Formula, Space group, System, Functional, Result, observed
alpha-B, R-3m, -3% biaxial strain in the (0001) plane, optB86b-vdW, mean atomic volume 6.9 Å^3/atom, unstrained B (R-3m): volume 7.32 Å³/atom (diffraction)
NiCuAl2, P4/mmm, -, revPBE, formation energy per atom -0.46 eV/atom, -
TaAl, P-3m1, -, GGA-PBEsol, mean atomic volume 16.9 Å^3/atom, -
Cs2HgO2, I4/mmm, -, GGA-PBE, mean atomic volume 30.2 Å^3/atom, volume 27.46 Å³/atom (diffraction)